- InNb4GeN2 [P-6m2]: PET-OMat-S (machine-learned potential) Hill shear modulus 71.90 GPa, E_Hill 187.7 GPa, elastic stiffness constant C11 222.6 GPa, elastic stiffness constant C12 91.87 GPa, elastic stiffness constant C13 148.1 GPa, elastic stiffness constant C33 255.6 GPa
- Ni2PdW [I-4m2]: r2SCAN+rVV10 density of states within about 0.2 eV of the Fermi energy 0.596 states/eV per atom, Fermi velocity averaged over the Fermi surface 3.631 10⁵ m/s
- WNiO4 [P2/c], -1% (001) biaxial strain: PBEsol+DMFT (remark: not the ground state) calculated band gap 3.3 eV; vs experiment: unstrained WNiO4 (monoclinic wolframite, P2/c): band gap = 3.0 eV (powder, 300 K, optical absorption)
- ordered Cd0.75Zn0.25Se [Amm2], +2.4% shear, axes [010] and [100]: PBEsol (remark: without LO-TO splitting) highest phonon wavenumber at q = 0 (without LO–TO splitting) 195 cm^-1